First-principles data

According to r²SCAN, Ge2 Hf1 O8 Sn1 (#6) has a lattice constant a of 4.584 angstrom, a b of 3.056 angstrom and a lattice parameter c of 9.247 angstrom.
According to r²SCAN, a zinc-on-gallium substitution (ZnGa) (site 1 of 3) in Al3 As1 Ga3 Sb5 (#6) (substituted fraction x = 1/6) has a lattice constant a of 7.479 angstrom, a b of 4.243 angstrom, a lattice parameter c of 10.56 angstrom, a mean dopant–neighbour distance over the 4 closest atoms of 2.601 angstrom and a relative change in mean atomic volume of -0.414 %.
According to HSE06@PBE, the (112̄0) surface plane of thallium arsenic selenide (Tl₃AsSe₃) (#160) (d_slab = 4.9 Å) has a calculated bandgap of 2.40 eV. As measured, bulk Tl3AsSe3 (R3m) has a band gap of 1.3 eV.
According to HSE06, the (100) surface plane of Ge1 Sc1 Se1 (#129) (d_slab = 7.3 Å) (remark: doubtful: it includes the strain energy of another functional's geometry) has a γ_surf of 0.76 J/m2.
According to LDA, a neutral Ni-on-Al antisite (next to 6 Al, 2 Co, 2 Ir and 4 Ni) in IrCoNi4Al6 (I4mm) (24-atom cell, from the pure elements) (remark: doubtful: it includes the strain energy of another functional's geometry) has an energy of formation of 1.57 eV.
According to MACE-MPA-0 (machine-learned potential), a neutral Pt vacancy (next to 1 Ge and 11 Pt) in Pt5Ge (C2/m) (36-atom cell, Pt-rich) has an energy of formation of 0.67 eV.
At the PBEsol level, Ir₄PbGe₃ (iridium lead germanide) (#6) shows a ΔEf of -0.13 eV atom⁻¹.
At the r²SCAN level, the (101̄0) surface plane of SrAu₂Cu intermetallic (#166) (d_slab = 7.7 Å) (remark: doubtful) shows an average DOS within approximately ±0.2 eV of the Fermi level of 0.292 states/eV per atom.
At the r2SCAN+rVV10 level, a two-dimensional crystal of CaSn₂S₅ (calcium tin sulfide) (#59) (1L) shows a me* of 0.32 m_0.
According to r2SCAN+D3(BJ)-ATM, a bismuth-on-sulfur substitution (BiS) (site 3 of 7) in S7 Se1 Sn3 Zr1 (#1) (substituted fraction x = 1/14) has a calculated largest eigenvalue gap in the neighborhood of the Fermi level of 0.308 eV and a calculated highest occupied to lowest unoccupied eigenvalue gap of 0.000 eV.
At the PBEsol level, a (110) film of Ir2Co (about 9 Å thick ({100} on the underlying cubic axes)) shows an average DOS within approximately ±0.2 eV of the Fermi level of 1.337 states/eV per atom, a spin polarisation near the Fermi level of -14.77 % and a largest local magnetic moment (spin contribution) of 1.229 μB.
According to PBEsol, the (112̄0) surface plane of Bi1 C2 Y4 Zn1 (#187) (d_slab = 3.6 Å) has an average DOS within approximately ±0.2 eV of the Fermi level of 0.516 states/eV per atom.
According to LDA, a lithium-on-zinc substitution (LiZn) in Ir₃CuZn₄ intermetallic (#139) (doped with 25% lithium) has an average DOS within approximately ±0.4 eV of the Fermi level of 0.583 states/eV per atom.
At the r²SCAN level, Mg₅HfAu₆ intermetallic (#12) shows an average volume per atom of 18.0 Å³/atom.
According to HSE06, NbMo₆ intermetallic (#148) has an average DOS within approximately ±0.2 eV of the Fermi level of 0.403 states/eV per atom.
According to PBEsol, the (11-20) surface of CsCdTlCl6 (P312) (13.6 Å film) has a γ_surf of 0.13 J/m2.
At the r²SCAN level, Nb₃B₄ (niobium boride) (#12) shows a lattice constant a of 4.560 angstrom, a b of 14.10 angstrom and a lattice parameter c of 3.145 angstrom.
At the rVV10 level, P substituting for Se (3-fold site) in Sb2SeTe2 (P-1) (1 in 6) shows a calculated highest occupied to lowest unoccupied eigenvalue gap of 0.000 eV.
At the r²SCAN level, TaV₃B₄ (tantalum vanadium boride) (#8) shows a ΔEf of -0.86 eV atom⁻¹.
At the optPBE-vdW level, Rb₂PdH₂ (rubidium palladium hydride) (#139) (remark: doubtful: it includes the strain energy of another functional's geometry) shows a ΔEf of -0.30 eV atom⁻¹.
According to PET-OMat-S (machine-learned potential), a sheet of PdNb2S6 (C2/m) (1 layer) (remark: doubtful: it includes the strain energy of another functional's geometry) has a ΔEf of -0.81 eV atom⁻¹.
According to PBEsol, Cd2 S1 Se2 Te1 Zn2 (#38) has a K0 of 56 GPa.
According to r²SCAN, bismuth oxyselenide (Bi₂O₂Se) (#139) has an average volume per atom of 18.6 Å³/atom. Experimentally, it has a volume of 18.49 Å³/atom (diffraction).
At the HISS level, the (311) surface plane of diamond cubic elemental silicon (#227) (H-terminated 6.6 Å slab) shows a calculated bandgap of 2.91 eV. In experiments on bulk Si (diamond structure, Fd-3m), the band gap is 1.11 eV.
At the PBEsol level, SrNi2Al9 (P6/mmm) shows an average DOS within approximately ±0.4 eV of the Fermi level of 0.350 states/eV per atom.
At the HISS level, the (101) surface of Ta3Mo2Fe (P4/mmm) (9.0 Å film) shows an average DOS within approximately ±0.2 eV of the Fermi level of 0.450 states/eV per atom, a spin polarisation near the Fermi level of -11.00 % and a largest local magnetic moment (spin contribution) of 2.768 μB.
According to N12, CaPd₄Zn₂ intermetallic (#139) has an average DOS within approximately ±0.4 eV of the Fermi level of 0.372 states/eV per atom.
At the HSE06 level, a tantalum-on-aluminum substitution (TaAl) (6-fold site) in Cu₂Al₃ intermetallic (#164) (substituted fraction x = 1/27) (remark: doubtful: it includes the strain energy of another functional's geometry) shows a ΔE_sub of 2.17 eV.
At the r²SCAN level, the (110) surface plane of dipotassium hexafluoronickelate (K₂NiF₆) (#225) (d_slab = 11.4 Å) shows a VBM depth below vacuum of 8.57 eV.
At the TPSS level, Ba₃Sr₅Mg intermetallic (#44) shows an average DOS within approximately ±0.4 eV of the Fermi level of 1.322 states/eV per atom.
At the MS1 level, the (110) surface plane of Mg₂La₃In intermetallic (#123) (d_slab = 5.5 Å) shows a work function of 3.28 eV.
At the TPSS level, Sn2Sb2Se5 (P-3m1) (remark: doubtful: it includes the strain energy of another functional's geometry) shows a ΔEf of -0.37 eV atom⁻¹. When Sn2Sb2Se5 (phase not stated) is measured, the formation enthalpy is -338.6 kJ/mol (298 K, EMF).